Within MACE-MPA-0 (machine-learned potential), NbCu₂ (space group I4/mmm, No. 139) is found to have a C44 of 94.87 GPa, a Poisson's ratio (Voigt–Reuss–Hill average) of 0.347, a longitudinal sound velocity vl (polycrystalline) of 4.875 km s⁻¹, a polycrystalline shear wave velocity of 2.361 km s⁻¹ and an elastic Debye temperature θD of 326.9 K.

NiAuPd₃In (space group P-6m2, No. 187) was studied in optPBE-vdW, where its cell volume per atom equals 16.3 Å3/atom.

UPd₅Al₂ (space group I4/mmm, No. 139) ((110)-plane biaxial strain: +1.5%) was studied in DFT-PBEsol, where its magnetization M equals 0.27 μB/atom.

Within hybrid DFT (HSE06), Ag₂SiSSe₂ (space group Cmc2₁, No. 36) is found to have a computed E_gap of 1.75 eV.

Within WC, Cs₂MnF₂Br₄ (space group I4/mmm, No. 139) is found to have a largest local spin magnetic moment μ_spin of 2.817 μ_B, a magneto-crystalline anisotropy energy per atom (positive values indicate an easy axis) of 0.083 meV per atom, a Ku of 0.436 MJ/m³ and an orbital magnetic moment of the most magnetic element of 0.065 μ_B.

Within DFT-PBEsol, Cs₄InCuAs₂ (space group C2/m, No. 12) is found to have a cell volume per atom of 34.6 Å3/atom.

ordered SnHf₀.₂₅Zr₀.₇₅S₃ (space group Pm, No. 6) was studied in hybrid DFT (HSE06), where its a-axis lattice constant equals 9.501 Å, its lattice parameter b equals 3.716 Å, its c-axis length equals 14.25 Å, its calculated density equals 4.330 g cm⁻³, its average nearest-neighbour interatomic distance equals 2.554 Å and its conventional unit-cell parameter β equals 90.15 degrees.

Ge₂SnSSe₂ (space group Imm2, No. 44) was studied in DFT-PBEsol (remark: doubtful: it relaxed to a cell whose proportions differ from the given one's by over 8%), where its computed E_gap equals 0.00 eV.

Within DFT (r2SCAN), Cd₄IrAuIn₂ (space group P-6m2, No. 187) is found to have a cell volume per atom of 20.7 Å3/atom.

Within DFT-PBEsol, Cu₂SiS₂Se (space group Imm2, No. 44) is found to have a heat of formation of -0.43 eV per atom.

Mn₄CrSi₃ (space group I4/mcm, No. 140) was studied in SevenNet-0 (machine-learned potential), where its heat of formation equals -0.39 eV per atom.

Within PET-MAD-S 1.6 (machine-learned potential), Ga₂F₃ (space group C2/m, No. 12) is found to have a heat of formation of -2.14 eV per atom.

C4H6Cl10Si4 (space group P-1) was studied in HSE06+D3, where its a-axis lattice constant equals 6.335 Å, its lattice parameter b equals 8.427 Å, its c-axis length equals 9.207 Å, its calculated density equals 1.812 g cm⁻³ and its average nearest-neighbour interatomic distance equals 1.615 Å. Measurements on it find a = 6.19, b = 8.397, c = 9.041 Å (single crystal, 293 K, single-crystal X-ray diffraction, on the paper's own axes).

Zr₂CoPd₃Ge₃ (space group Amm2, No. 38) was studied in SevenNet-l3i5 (machine-learned potential) (remark: doubtful: it relaxed to a cell whose proportions differ from the given one's by over 8%), where its incompressibility equals 150 GPa.

Within DFT (LDA), Mo₂As₂P (space group Amm2, No. 38) (remark: doubtful: it includes the strain energy of another functional's geometry) is found to have a relative energy taking the Imm2 atomic ordering with 30% unlike-species pairs as zero of -70.52 meV per atom.

Within MACE-MPA-0 (machine-learned potential), TiVNbN₃ (space group P3m1, No. 156) is found to have a Hill shear modulus of 123.8 GPa, a polycrystalline Young's modulus (Hill) of 321.0 GPa, a C11 of 428.9 GPa, a C12 of 161.8 GPa, a C13 of 212.9 GPa and a C33 of 337.2 GPa.

PtAuAg₁₀ (space group Cm, No. 8) was studied in DFT (r2SCAN), where its a-axis lattice constant equals 5.749 Å, its lattice parameter b equals 9.495 Å, its c-axis length equals 7.663 Å, its calculated density equals 11.89 g cm⁻³, its average nearest-neighbour interatomic distance equals 2.867 Å and its conventional unit-cell parameter β equals 100.7 degrees.

Within HSE06+D3, In2GaTeSe2 (space group Cm) (-3% uniaxial strain along [100]) is found to have a cell volume per atom of 30.0 Å3/atom.

Within r²SCAN+rVV10, Nb₃Pd₄Si₄ (space group Immm, No. 71) (using the Zr₃Pd₄Si₄ cell parameters) is found to have a density of electronic states g(E) within roughly 0.4 eV on either side of the Fermi level of 0.546 states/eV per atom.

Within DFT-PBEsol, EuNi (space group Cmcm, No. 63) (using the EuPd cell parameters) is found to have a mean carrier speed at the Fermi energy of 0.423 10⁵ m/s, a spin polarization near the Fermi level of 92.05 % and a largest local spin magnetic moment μ_spin of 6.554 μ_B.

Within PET-OMat-S (machine-learned potential), Ti₂Co₃Ni₂Al₃ (space group P4mm, No. 99) is found to have a min. optical phonon freq. at Γ (imag. as negative) of 75.64 1/cm.

CsVN₂ (space group Fd-3m, No. 227) (under uniaxial strain of -1% in the [110] direction) was studied in PET-OMat-S+D3(BJ) (machine-learned potential), where its cell volume per atom equals 18.1 Å3/atom.

YbSe (space group Pm-3m, No. 221) (using the PuSe cell parameters) was studied in PBEsol+SOC (remark: 4f levels left out), where its computed minimum direct energy gap equals 0.163 eV.

AuCu₅Sn₆ (space group C2/m, No. 12) (+4.5% shear deformation between [001] and [010]) was studied in optB88-vdW, where its computed E_gap equals 0.00 eV.